## B19 AuTi martensite
AM05 results
remark: doubtful: it includes the strain energy of another functional's geometry
formation enthalpy: -0.39 eV atom⁻¹

## Cr4AlGa (P4/mmm), 1 + 1 superlattice
PET-OMat-S (machine-learned potential) results
formation enthalpy: -0.08 eV atom⁻¹

## orthorhombic GdRuPd intermetallic (Imma, No. 74)
PET-OMat-S (machine-learned potential) results
formation enthalpy: -0.50 eV atom⁻¹

## orthorhombic strontium lithium copper phosphide Sr2LiCuP2 (Pmm2, No. 25), superlattice with 1/1 periodicity
rMS-RPBEl results
formation enthalpy: -0.83 eV atom⁻¹

## γ′-AlPt3
DFT-r2SCAN results
formation enthalpy: -0.73 eV atom⁻¹
experiment: AlPt3 (P4/mbm): formation enthalpy = -280 kJ/mol (quoted from the de Boer 1988 and Pretorius 1991 compilations)

## AlGaTe2 (P4/mmm), 3 + 3 superlattice
SevenNet-0 (machine-learned potential) results
formation enthalpy: -0.21 eV atom⁻¹

## tetragonal strontium platinum tin germanide SrPtSn2Ge (I4mm, No. 107)
PET-OMAD-S (machine-learned potential) results
formation enthalpy: -0.66 eV atom⁻¹

## orthorhombic strontium copper germanide SrCuGe2 (Cmcm, No. 63)
DFT-r2SCAN results
formation enthalpy: -0.46 eV atom⁻¹

## tetragonal ordered HgSn0.5Ge0.5P2 (I-4, No. 82)
DFT-r2SCAN results
formation enthalpy: 0.00 eV atom⁻¹

## monoclinic NbW5 intermetallic (C2/m, No. 12)
vdW-DF3-opt2 results
remark: doubtful: it includes the strain energy of another functional's geometry
formation enthalpy: -0.05 eV atom⁻¹

## tetragonal calcium palladium tin silicide CaPd2SnSi (I4mm, No. 107)
MACE-MPA-0 (machine-learned potential) results
formation enthalpy: -0.72 eV atom⁻¹

## orthorhombic TiPdAu intermetallic (Cmme, No. 67), superlattice with 2/2 periodicity
SevenNet-0 (machine-learned potential) results
formation enthalpy: -0.55 eV atom⁻¹

## hexagonal europium zinc silicide EuZnSi (P63/mmc, No. 194)
MACE-MPA-0 (machine-learned potential) results
formation enthalpy: -0.50 eV atom⁻¹

## Cr3Si-type SnMo3
DFT-PBEsol results
formation enthalpy: 0.01 eV atom⁻¹

## monoclinic Ir3PtCoNi intermetallic (Pc, No. 7), superlattice with 2/2 periodicity
DFT-PBEsol results
formation enthalpy: 0.09 eV atom⁻¹

## YZrCoNiAl (Pmm2), 1 + 1 superlattice
r2SCAN+rVV10 results
remark: doubtful: it includes the strain energy of another functional's geometry
formation enthalpy: -0.40 eV atom⁻¹

## tetragonal BiU2SbTe2 (P-4m2, No. 115), superlattice with 1/1 periodicity
DFT-PBEsol results
formation enthalpy: -0.38 eV atom⁻¹

## monoclinic Sb2As5P5 (Pc, No. 7), superlattice with 2/2 periodicity
DFT-PBEsol results
formation enthalpy: 0.06 eV atom⁻¹

## V2GaC (P63/mmc)
DFT-PBEsol results
formation enthalpy: -0.60 eV atom⁻¹

## cubic ScPd intermetallic (Pm-3m, No. 221)
DFT-PBEsol results
formation enthalpy: -0.89 eV atom⁻¹
experiment: formation enthalpy = -179 kJ/mol

## tetragonal ordered Hf0.5Zr0.5In3 (I4mm, No. 107), superlattice with 1/1 periodicity
AM05 results
remark: doubtful: it includes the strain energy of another functional's geometry
formation enthalpy: -0.21 eV atom⁻¹

## orthorhombic Ag3Al intermetallic (Pmmn, No. 59)
r2SCAN+rVV10 results
formation enthalpy: -0.04 eV atom⁻¹

## cubic RhIn2 intermetallic (Fm-3m, No. 225)
RPA@r2SCAN results
formation enthalpy: -0.34 eV atom⁻¹

## Sr2Ca4SeTe5 (C2/m)
DFT-r2SCAN results
formation enthalpy: -2.00 eV atom⁻¹